First-principles data

Formula	Symmetry	lab value	Method	Remark	Result
CuNb2O6	P42/mnm, #136	CuNb2O6 (Pbcn): volume = 11.26 Å³/atom (diffraction)	r²SCAN+rVV10	-	volume 11.3 Å³ per atom
CaAl2ZrO6	R32, #155	-	SevenNet-l3i5+D3(BJ) (machine-learned potential)	without LO-TO splitting	top optical phonon 768 cm⁻¹
Rh7Li	Fm-3m, #225	-	MS-PBEl	-	density of states within about 0.2 eV of the Fermi level 1.070 states/eV per atom
NaSbF6	Fm-3m, #225	-	DFT-PBEsol	-	mean electron mass 0.91 electron masses